{"compound": "SrBi₃Fe₃TiO₁₂", "space_group": "#146", "method": "BEEF-vdW", "net spin moment [μ_B/atom]": 0.74}
{"compound": "MnGeBr4", "space_group": "C2/m", "system": "on the lattice of MnGeCl4", "method": "r2SCAN+rVV10", "net spin moment [μ_B/atom]": 0.83}
{"compound": "L10 NiFe", "space_group": "#123", "method": "DFT-LDA", "net spin moment [μ_B/atom]": 1.51, "experiment": "Fe0.5Ni0.5 (alloy, Fm-3m): saturation moment per atom = 1.65 μB (magnetisation)"}
{"compound": "BaTaCoO₆", "space_group": "#149", "method": "DFT-LDA", "net spin moment [μ_B/atom]": 0.22}
{"compound": "BaIrSiO6", "space_group": "P312", "system": "+2.25% shear strain between [0001] and [11-20]", "method": "r2SCAN meta-GGA", "net spin moment [μ_B/atom]": 0.33}
{"compound": "V₂Co₃Pt", "space_group": "#5", "method": "r2SCAN meta-GGA", "remark": "doubtful", "net spin moment [μ_B/atom]": 0.53}
{"compound": "TiMnRh₂", "space_group": "#123", "method": "r2SCAN meta-GGA", "remark": "not the ground state; doubtful: it relaxed to a cell whose proportions differ from the given one's by over 8%", "net spin moment [μ_B/atom]": 1.21}
{"compound": "Fe5Pt6Ni", "space_group": "Cmmm", "method": "GGA-PBEsol", "net spin moment [μ_B/atom]": 1.47}
{"compound": "VNi₈", "space_group": "#139", "method": "LDA (VWN)", "net spin moment [μ_B/atom]": 0.00}
{"compound": "KCuGaF6", "space_group": "C2", "method": "SCAN0", "net spin moment [μ_B/atom]": 0.11}
{"compound": "CoPdNi₆", "space_group": "#187", "method": "optB88-vdW", "net spin moment [μ_B/atom]": 0.70}
{"compound": "TlCdCrCl6", "space_group": "P312", "method": "sX-LDA", "net spin moment [μ_B/atom]": 0.33}
{"compound": "VMn₂Si", "space_group": "#123", "method": "DFT-LDA", "net spin moment [μ_B/atom]": 0.08}
{"compound": "Fe₃Si", "space_group": "#225", "system": "+1.2% uniaxial strain along [001]", "method": "LDA (VWN)", "net spin moment [μ_B/atom]": 1.09, "experiment": "unstrained Fe3Si (D0_3, Fm-3m): saturation moment per atom = 1.15 μB (polycrystal, 300 K, MPMS magnetometry)"}
{"compound": "Hf₆MnAs₂", "space_group": "#189", "method": "mBEEF", "remark": "doubtful", "net spin moment [μ_B/atom]": 0.24}
{"compound": "Cr₂CdC", "space_group": "#8", "system": "spins 120° spiral", "method": "rVV10", "remark": "doubtful", "net spin moment [μ_B/atom]": 0.00}
{"compound": "Mn₂FePt₉", "space_group": "#164", "method": "r2SCAN+rVV10", "net spin moment [μ_B/atom]": 1.17}
{"compound": "Co2PtSiGe", "space_group": "Amm2", "method": "GGA-PBEsol", "net spin moment [μ_B/atom]": 0.00}
{"compound": "LaCoPtSi2", "space_group": "P4/nmm", "system": "spins ferromagnetic", "method": "GGA-PBEsol", "net spin moment [μ_B/atom]": 0.09}
{"compound": "VPtGa", "space_group": "#63", "system": "-4.5% uniaxial strain along [010], other dimensions held", "method": "HSE12s", "net spin moment [μ_B/atom]": 0.00}
{"compound": "ordered PuAs₀.₇₅P₀.₂₅", "space_group": "#221", "system": "+0.5% biaxial strain in the (001) plane", "method": "AM05", "net spin moment [μ_B/atom]": 2.49}
{"compound": "CoOF", "space_group": "#92", "method": "WC", "remark": "not the ground state", "net spin moment [μ_B/atom]": 0.68}
{"compound": "NiMoF₆", "space_group": "#148", "system": "+2.4% uniaxial strain along [0001]", "method": "HSE06 hybrid DFT", "net spin moment [μ_B/atom]": 0.00}
{"compound": "CrCu₅P", "space_group": "#123", "method": "GGA-PBEsol", "remark": "not the ground state", "net spin moment [μ_B/atom]": 0.59}